Computed values

We ran GGA-PBEsol on YScInN3 (space group Imm2) and found that its mean electron mass is 0.38 electron masses.
We ran GGA-PBEsol on WMoO6 (space group Cmm2) (+3% uniaxial strain along [001]) (remark: doubtful) and found that its mean electron mass is 0.33 electron masses.
We ran GGA-PBEsol on La<sub>4</sub>Y<sub>2</sub>O<sub>9</sub> (space group C2/m) and found that its mean electron mass is 1.22 electron masses.
When ZrSi<sub>3</sub>O<sub>8</sub> (space group P-4m2) is calculated with GGA-PBE (remark: doubtful), the mean electron mass is 1.54 electron masses.
When In2AlBN4 (space group Cm) is calculated with AM05, the mean electron mass is 0.17 electron masses.
When antifluorite sodium telluride is calculated with GGA-PBE, the mean electron mass is 0.22 electron masses.
We ran GGA-PBEsol on LiScAs<sub>2</sub>O<sub>7</sub> (space group C2) (uniaxial [100] strain of -1.2%) and found that its mean electron mass is 0.58 electron masses.
When Na<sub>2</sub>AgSbBr<sub>6</sub> (space group Fm-3m) is calculated with LAK, the mean electron mass is 0.29 electron masses.
When thortveitite-type scandium disilicate ((001) biaxial strain, ε = +2%) is calculated with GGA-PBEsol, the mean electron mass is 1.94 electron masses.
When GeSiO4 (space group P21) (+2% biaxial strain in the (001) plane) is calculated with GGA-PBEsol, the mean electron mass is 0.55 electron masses.
We ran GGA-PBE on Cu<sub>2</sub>GaAlTe<sub>4</sub> (space group I-4) (uniaxial [100] strain of +1.2%) and found that its mean electron mass is 0.06 electron masses.
When NaLiNb<sub>2</sub>O<sub>6</sub> (space group R3) (biaxially strained by +1.5% in the (0001) plane, cell otherwise fixed) is calculated with GGA-PBE (remark: doubtful: the k-points may have missed a band edge, or a crossing of bands), the mean electron mass is 1.44 electron masses.
We ran PBE+D3(BJ) on Mg<sub>2</sub>CdCaSe<sub>4</sub> (space group Cm) and found that its mean electron mass is 0.20 electron masses.
When zinc-blende GaAs (space group F-43m) (+4.5% shear strain between [110] and [001]) is calculated with r²SCAN, the mean electron mass is 0.05 electron masses. In the lab, unstrained GaAs (zinc blende, F-43m) shows an electron mass of 0.067 m_e (literature value).
When Cu<sub>2</sub>AlGaO<sub>4</sub> (space group Imm2) ((001) biaxial strain, ε = +0.5%) is calculated with r²SCAN, the mean electron mass is 0.56 electron masses.
We ran r²SCAN on BaSrHfTiO<sub>6</sub> (space group P4/nmm) ((001) biaxial strain, ε = -0.75%) (remark: doubtful) and found that its mean electron mass is 0.72 electron masses.
We ran r²SCAN on GaBAs<sub>2</sub> (space group P-4m2) and found that its mean electron mass is 0.25 electron masses.
When GaAlP<sub>2</sub> (space group P3m1) is calculated with GGA-PBEsol, the mean electron mass is 0.36 electron masses.
When SiGe (space group Imm2) (uniaxial [100] strain of -0.8%) is calculated with PW91, the mean electron mass is 0.25 electron masses.
When rock salt lithium chloride ((001) biaxial strain, ε = -1%) is calculated with LDA, the mean electron mass is 0.47 electron masses.
When BeLu<sub>2</sub>P<sub>2</sub>S (space group P-6m2) is calculated with rSCAN, the mean electron mass is 0.57 electron masses.
We ran GGA-PBEsol on NbVO<sub>5</sub> (space group Pmn2<sub>1</sub>) and found that its mean electron mass is 1.83 electron masses.
When TiSn<sub>2</sub>S<sub>5</sub>Se (space group P3m1) (with the lattice vectors of HfSn<sub>2</sub>S<sub>5</sub>Se) is calculated with r²SCAN, the mean electron mass is 0.54 electron masses.
We ran GGA-PBEsol on 2H-tungsten diselenide (space group P6<sub>3</sub>/mmc) ((0001) biaxial strain, ε = -2%) and found that its mean electron mass is 0.39 electron masses.